Within DFT-r2SCAN, TaNb4 (space group I4/m) is found to have a density of states within about 0.4 eV of the Fermi energy of 1.358 states/eV per atom.
Cu$_5$Si (space group P$\bar{6}$2m, no. 189) was studied in mBEEF, where its formation enthalpy equals -0.04 eV atom⁻¹.
VAsP (space group C2/m, no. 12) was studied in PET-OMAD-S (machine-learned potential), where its formation enthalpy equals -0.56 eV atom⁻¹.
Within DFT-HSE06, Li$_2$TiF$_6$ (space group P$\bar{3}$1m, no. 162) is found to have a formation enthalpy of -3.40 eV atom⁻¹.
Within DFT (LDA), InGaS$_2$ (space group Cm, no. 8) is found to have an electron band mass of 0.25 m_0.
SrAg$_4$ (space group I4/mmm, no. 139) was studied in DFT-HSE06 (remark: without LO-TO splitting), where its highest optical phonon frequency at Γ equals 172 1/cm.
Within HSE06+D3(BJ), ZrTe$_3$ (space group P2$_1$/m, no. 11) is found to have an average volume per atom of 27.0 Å³ per atom. Experiment gives it a volume of 28.95 Å³/atom (293 K, diffraction).
Mg$_3$Zn$_3$HfO$_8$ (space group C2/m, no. 12) was studied in DFT-HSE06 (remark: doubtful), where its directionally averaged hole effective mass (harmonic mean) equals 0.848 m_0.
MoN (space group R3m, no. 160) was studied in DFT-PBEsol, where its average volume per atom equals 9.8 Å³ per atom. Experimentally, MoN (P63mc) has a volume of 10.01 Å³/atom (diffraction).
Ti$_2$AlC (space group R$\bar{3}$m, no. 166) was studied in PBEsol+DMFT, where its highest long-lived on-site d-electron moment in the paramagnetic (PM) phase equals 0.039 Bohr magnetons, its maximum equal-time d-shell moment equals 1.551 Bohr magnetons and its quasiparticle mass enhancement equals 1.099.
Ag$_2$HgGeS$_4$ (space group I$\bar{4}$, no. 82) was studied in SCAN (remark: doubtful: it includes the strain energy of another functional's geometry), where its formation enthalpy equals -0.30 eV atom⁻¹.
Within PBEsol+D3, InO (space group I4/mmm) is found to have a calculated lowest direct bandgap of 0.675 eV.
Within MACE-MPA-0+D3(BJ) (machine-learned potential), ThOsH$_6$ (space group R$\bar{3}$m, no. 166) ((10$\bar{1}$0) in-plane biaxial strain of +3%, no out-of-plane cell relaxation) is found to have a strain-induced change in total energy of 12.23 meV/atom and a mean in-plane stress σ$_∥$ (positive = tensile) of 7.131 GPa.
Within MS1, In$_5$P$_3$S$_3$ (space group Pmm2, no. 25) is found to have an electron band mass of 0.15 m_0.
Sr2ZnCd3Al2Si2 (space group C2) was studied in PET-OMat-S (machine-learned potential), where its polycrystalline shear modulus in the Voigt-Reuss-Hill approximation equals 32.91 GPa, its VRH Young's modulus equals 80.72 GPa, its Voigt-Reuss-Hill Poisson ratio ν$_{VRH}$ equals 0.226, its longitudinal sound speed in the polycrystalline material equals 4.314 km/s, its aggregate shear-wave velocity V$_S$ equals 2.566 km/s and its Debye temperature (elastic) equals 298.0 K.
Nb$_2$VMn$_3$ (space group P4/mmm, no. 123) was studied in DFT-HSE06, where its lowest zone-center optical phonon frequency (negative if imaginary) equals 118.7 1/cm.